DFT results

formula	symmetry	system	experimental value	theory	remark	result
rhombohedral Al2PSb	R3m	at 2 GPa	-	r2SCAN meta-GGA	-	lattice parameter along the a axis 4.078 Å; lattice parameter c 40.17 Å; D_calc 3.560 g/cm3; average nearest-neighbour interatomic distance 2.447 Å; d_min(P–first shell) 2.351 Å; maximum first-shell bond length around phosphorus 2.450 Å
cubic Co4Ti3Fe	Im-3m	-	-	r2SCAN meta-GGA	-	lattice parameter along the a axis 5.900 Å; D_calc 7.037 g/cm3; average nearest-neighbour interatomic distance 2.555 Å
tetragonal LaPtSi	I41md	-1% biaxial strain in the (001) plane	unstrained LaPtSi (tetragonal, ordered derivative of alpha-ThSi2 type, I41md): a = 4.249, c = 14.534 Å (powder, X-ray diffraction)	r2SCAN meta-GGA	-	lattice parameter along the a axis 4.238 Å; lattice parameter c 14.71 Å; D_calc 9.107 g/cm3; average nearest-neighbour interatomic distance 2.695 Å; d_min(La–first shell) 3.199 Å; maximum first-shell bond length around lanthanum 3.274 Å
rhombohedral BeCd3S2Se2	R3m	-	-	r2SCAN meta-GGA	-	lattice parameter along the a axis 4.063 Å; lattice parameter c 40.49 Å; D_calc 4.891 g/cm3; average nearest-neighbour interatomic distance 2.417 Å; d_min(Cd–first shell) 2.515 Å; maximum first-shell bond length around cadmium 2.627 Å
wurtzite SiGe	-	at 6 GPa	-	r2SCAN meta-GGA	-	lattice parameter along the a axis 3.823 Å; lattice parameter c 6.323 Å; D_calc 4.180 g/cm3; average nearest-neighbour interatomic distance 2.347 Å; d_min(Si–first shell) 2.347 Å; maximum first-shell bond length around silicon 2.362 Å
orthorhombic HfTiGe4	Amm2	-2.4% biaxial strain in the (001) plane	-	r2SCAN meta-GGA	-	lattice parameter along the a axis 3.620 Å; b lattice parameter 3.635 Å; lattice parameter c 15.02 Å; D_calc 8.687 g/cm3; average nearest-neighbour interatomic distance 2.588 Å; d_min(Ti–first shell) 2.644 Å
hexagonal TiSTe	P-6m2	-	-	r2SCAN+D3(BJ)	-	lattice parameter along the a axis 3.494 Å; lattice parameter c 12.98 Å; D_calc 5.021 g/cm3; average nearest-neighbour interatomic distance 2.615 Å; d_min(S–first shell) 2.488 Å; maximum first-shell bond length around sulfur 2.488 Å
orthorhombic Hf2ZrTiO8	Imm2	-	-	HSE06 hybrid DFT	-	lattice parameter along the a axis 6.752 Å; b lattice parameter 6.767 Å; lattice parameter c 6.326 Å; D_calc 7.171 g/cm3; average nearest-neighbour interatomic distance 2.011 Å
monoclinic Ti2NbC	C2/m	-	-	r2SCAN meta-GGA	-	lattice parameter along the a axis 5.128 Å; b lattice parameter 3.058 Å; lattice parameter c 7.512 Å; D_calc 5.829 g/cm3; average nearest-neighbour interatomic distance 2.286 Å; lattice angle β of the conventional cell 103.9 deg
cubic WCr2	Fd-3m	-	-	r2SCAN meta-GGA	-	lattice parameter along the a axis 6.764 Å; D_calc 12.36 g/cm3; average nearest-neighbour interatomic distance 2.529 Å
MgLaNi4	F-43m	-	a = 7.179 Å (MgCu4Sn type)	r2SCAN meta-GGA	-	lattice parameter along the a axis 7.076 Å; D_calc 7.462 g/cm3; average nearest-neighbour interatomic distance 2.620 Å
Mg2SeTe	P4/mmm	-	-	r2SCAN meta-GGA	-	lattice parameter along the a axis 4.054 Å; lattice parameter c 5.711 Å; D_calc 4.515 g/cm3; average nearest-neighbour interatomic distance 2.855 Å
zinc-blende ZnO	-	-	a = 4.463 Å (zinc blende); ZnO (P63mc): density = 5.6 g/cm³ (pigment)	HSE06 hybrid DFT	-	lattice parameter along the a axis 4.570 Å; D_calc 5.663 g/cm3; average nearest-neighbour interatomic distance 1.979 Å; d_min(O–first shell) 1.979 Å; maximum first-shell bond length around oxygen 1.979 Å
orthorhombic Mg2Cd3S5	Imm2	-1% biaxial strain in the (100) plane	-	r2SCAN meta-GGA	-	lattice parameter along the a axis 4.136 Å; b lattice parameter 20.27 Å; lattice parameter c 5.727 Å; D_calc 3.777 g/cm3; average nearest-neighbour interatomic distance 2.475 Å; d_min(Cd–first shell) 2.527 Å
monoclinic Ca2MgN2	C2/m	+0.5% biaxial strain in the (001) plane	-	HSE06 hybrid DFT	-	lattice parameter along the a axis 11.54 Å; b lattice parameter 4.839 Å; lattice parameter c 7.386 Å; D_calc 2.497 g/cm3; average nearest-neighbour interatomic distance 2.166 Å; d_min(Ca–first shell) 2.331 Å
orthorhombic WMoO4	Cmmm	-	-	r2SCAN meta-GGA	-	lattice parameter along the a axis 6.972 Å; b lattice parameter 7.002 Å; lattice parameter c 2.695 Å; D_calc 8.677 g/cm3; average nearest-neighbour interatomic distance 1.963 Å; d_min(O–first shell) 1.941 Å
monoclinic BaSr2CaTe4	P2/m	-	-	r2SCAN meta-GGA	-	lattice parameter along the a axis 8.236 Å; b lattice parameter 4.756 Å; lattice parameter c 8.243 Å; D_calc 4.707 g/cm3; average nearest-neighbour interatomic distance 3.335 Å; lattice angle β of the conventional cell 109.4 deg
tetragonal ScFeCo2C	P4/mmm	-	-	DFT (PBEsol)	-	lattice parameter along the a axis 3.759 Å; lattice parameter c 3.778 Å; D_calc 7.176 g/cm3; average nearest-neighbour interatomic distance 2.037 Å; average bond length from Fe to its 2 closest atoms 1.889 Å
tetragonal CuInSiS4	I-4	-	-	r2SCAN meta-GGA	-	lattice parameter along the a axis 5.596 Å; lattice parameter c 9.745 Å; D_calc 3.642 g/cm3; average nearest-neighbour interatomic distance 2.209 Å
triclinic TlVOBr3Cl	P1	-	-	r2SCAN+rVV10	doubtful: two programs disagree under rVV10	lattice parameter along the a axis 3.931 Å; lattice parameter c 7.449 Å
Sn2PbGeSe2Te2	Pm	-1.6% biaxial strain in the (001) plane	-	r2SCAN+rVV10	-	lattice parameter along the a axis 4.598 Å; b lattice parameter 4.179 Å; lattice parameter c 11.86 Å; D_calc 6.778 g/cm3; average nearest-neighbour interatomic distance 2.756 Å; d_min(Te–first shell) 2.711 Å
trigonal Ga4B2As3Sb3	P3m1	+0.5% biaxial strain in the (0001) plane	-	r2SCAN meta-GGA	-	lattice parameter along the a axis 4.014 Å; lattice parameter c 19.66 Å; D_calc 5.390 g/cm3; average nearest-neighbour interatomic distance 2.369 Å; d_min(As–first shell) 2.064 Å; maximum first-shell bond length around arsenic 2.434 Å
tetragonal AgGa3As2Se2	P-4m2	-1.2% biaxial strain in the (110) plane	-	HSE06 hybrid DFT	-	lattice parameter along the a axis 4.009 Å; lattice parameter c 11.85 Å; D_calc 5.448 g/cm3; average nearest-neighbour interatomic distance 2.470 Å; d_min(Se–first shell) 2.447 Å; maximum first-shell bond length around selenium 2.640 Å
B3P2Sb	P3m1	-0.75% biaxial strain in the (0001) plane	-	r2SCAN meta-GGA	-	lattice parameter along the a axis 3.357 Å; lattice parameter c 8.334 Å; D_calc 4.412 g/cm3; average nearest-neighbour interatomic distance 1.989 Å; d_min(Sb–first shell) 2.142 Å; maximum first-shell bond length around antimony 2.296 Å
monoclinic Rh4Ni	C2/m	-	-	DFT (PBEsol)	-	lattice parameter along the a axis 4.599 Å; b lattice parameter 2.651 Å; lattice parameter c 10.76 Å; D_calc 12.03 g/cm3; average nearest-neighbour interatomic distance 2.592 Å; average bond length from Ni to its 12 closest atoms 2.603 Å
B1 CdSe	-	-	CdSe (hexagonal, class 6mm, P63mc): density = 5.68 g/cm³	r2SCAN meta-GGA	-	lattice parameter along the a axis 5.686 Å; D_calc 6.916 g/cm3; average nearest-neighbour interatomic distance 2.843 Å; average bond length from Cd to its 6 closest atoms 2.843 Å
Sr2MnO3	Immm	+1% uniaxial strain along [010]	-	r2SCAN meta-GGA	-	lattice parameter along the a axis 3.567 Å; b lattice parameter 3.933 Å; lattice parameter c 12.66 Å; D_calc 5.202 g/cm3; average nearest-neighbour interatomic distance 2.141 Å; d_min(O–first shell) 1.953 Å
rhombohedral Sc2SbSe	R-3m	-	-	r2SCAN meta-GGA	-	lattice parameter along the a axis 4.003 Å; lattice parameter c 19.76 Å; D_calc 5.281 g/cm3; average nearest-neighbour interatomic distance 2.813 Å
AlB2N3	I-4m2	-	-	r2SCAN meta-GGA	-	lattice parameter along the a axis 2.712 Å; lattice parameter c 11.89 Å; D_calc 3.440 g/cm3; average nearest-neighbour interatomic distance 1.649 Å; d_min(N–first shell) 1.613 Å; maximum first-shell bond length around nitrogen 1.620 Å
AuInTe2	I-42d	-	-	r2SCAN meta-GGA	-	lattice parameter along the a axis 6.439 Å; lattice parameter c 12.87 Å; D_calc 7.056 g/cm3; average nearest-neighbour interatomic distance 2.765 Å; average bond length from Au to its 4 closest atoms 2.742 Å
rhombohedral CsAcSSe	R3m	-	-	r2SCAN meta-GGA	-	lattice parameter along the a axis 4.524 Å; lattice parameter c 25.18 Å; D_calc 5.257 g/cm3; average nearest-neighbour interatomic distance 3.201 Å
CsTlTe	P3m1	-	-	r2SCAN meta-GGA	-	lattice parameter along the a axis 5.095 Å; lattice parameter c 6.165 Å; D_calc 5.569 g/cm3; average nearest-neighbour interatomic distance 3.407 Å; average bond length from Tl to its 3 closest atoms 3.221 Å